Task: estimate the r2SCAN result for hexagonal Fe9P in P6_3/mmc, hexagonal.
Answer: bulk modulus K 163 GPa

Q: What does r2SCAN give for hexagonal MoNiP in P-62m, hexagonal?
A: The bulk modulus K is 257 GPa.

Q: What does r2SCAN give for hexagonal BaNi2Pd3 in P6/mmm, hexagonal?
A: The bulk modulus K is 110 GPa.

Q: What does r2SCAN give for orthorhombic Nb2CrZnB4 in Pmmm, orthorhombic?
A: The bulk modulus K is 210 GPa.

Task: estimate the r2SCAN+rVV10 result for cubic MgAgIn3Bi4 in P-43m, cubic.
Answer: bulk modulus K 40 GPa

Task: estimate the r2SCAN result for zinc-blende BeS.
Answer: bulk modulus K 98 GPa
Experimentally, BeS (F-43m) has a bulk modulus of 105 GPa.

Task: estimate the PBEsol result for cubic RaTiF6 in F-43m, cubic.
Answer: bulk modulus K 27 GPa

Q: What does r2SCAN+rVV10 give for orthorhombic SbAs in Pbam, orthorhombic?
A: The bulk modulus K is 28 GPa.

Task: estimate the r2SCAN result for Ag3VO4 in R3c.
Answer: bulk modulus K 63 GPa

Task: estimate the PBEsol result for monoclinic SrFeAlTiN2 in P2_1/m, monoclinic.
Answer: bulk modulus K 124 GPa

Q: What does r2SCAN give for Li3Ni2N2 in Pmm2?
A: The bulk modulus K is 70 GPa.

Task: estimate the r2SCAN+rVV10 result for In3AlBi4 in I-42m.
Answer: bulk modulus K 40 GPa

Q: What does r2SCAN+U give for orthorhombic Ni7O8 in Cmmm, orthorhombic?
A: The bulk modulus K is 184 GPa.

Task: estimate the r2SCAN result for LaFe2CAs in Cmcm.
Answer: bulk modulus K 97 GPa

Q: What does r2SCAN give for rhombohedral Y3Cu4 in R-3, rhombohedral?
A: The bulk modulus K is 78 GPa.

Q: What does r2SCAN+rVV10 give for monoclinic TiMoO4F2 in Pc, monoclinic?
A: The bulk modulus K is 38 GPa.

Q: What does r2SCAN give for rhombohedral YMo6Se8 in R-3, rhombohedral?
A: The bulk modulus K is 80 GPa.

Task: estimate the PBEsol result for Nb3V2N6 in P63/mcm.
Answer: bulk modulus K 275 GPa

Task: estimate the r2SCAN result for rhombohedral ScBe3AlC3 in R3m, rhombohedral.
Answer: bulk modulus K 187 GPa

Task: estimate the r2SCAN result for tetragonal Ba2Mn5N5 in I4/m, tetragonal.
Answer: bulk modulus K 67 GPa

Q: What does r2SCAN+U give for monoclinic CoSbO4 in P2_1/c, monoclinic?
A: The bulk modulus K is 212 GPa.

Task: estimate the r2SCAN+U result for pseudobrookite Fe2TiO5.
Answer: bulk modulus K 189 GPa

Q: What does r2SCAN give for tetragonal BaHfN2 in P4/nmm, tetragonal?
A: The bulk modulus K is 112 GPa.

Task: estimate the r2SCAN+rVV10 result for tetragonal In2TeSe2 in I4_1md, tetragonal.
Answer: bulk modulus K 18 GPa

Q: What does r2SCAN give for tetragonal Zr3Co4Si4 in I4/mmm, tetragonal?
A: The bulk modulus K is 186 GPa.

Task: estimate the r2SCAN+rVV10 result for cubic ordered Mg0.25Cd0.75Te in P-43m, cubic.
Answer: bulk modulus K 42 GPa

Q: What does r2SCAN give for CuBe2GaTe4 in I-4?
A: The bulk modulus K is 57 GPa.

Q: What does r2SCAN+U give for orthorhombic Li12MnO7 in Pnma, orthorhombic?
A: The bulk modulus K is 88 GPa.

Task: estimate the r2SCAN result for trigonal Ag2TcBr6 in P-31m, trigonal.
Answer: bulk modulus K 41 GPa

Q: What does r2SCAN+U give for cubic CaCu3Ni2W2O12 in Pn-3, cubic?
A: The bulk modulus K is 190 GPa.

Q: What does r2SCAN give for rhombohedral Ti3MnFe4Co4AlSi3 in R3m, rhombohedral?
A: The bulk modulus K is 224 GPa.

Q: What does r2SCAN give for hexagonal Mn3RhH in P6_3/mmc, hexagonal?
A: The bulk modulus K is 112 GPa.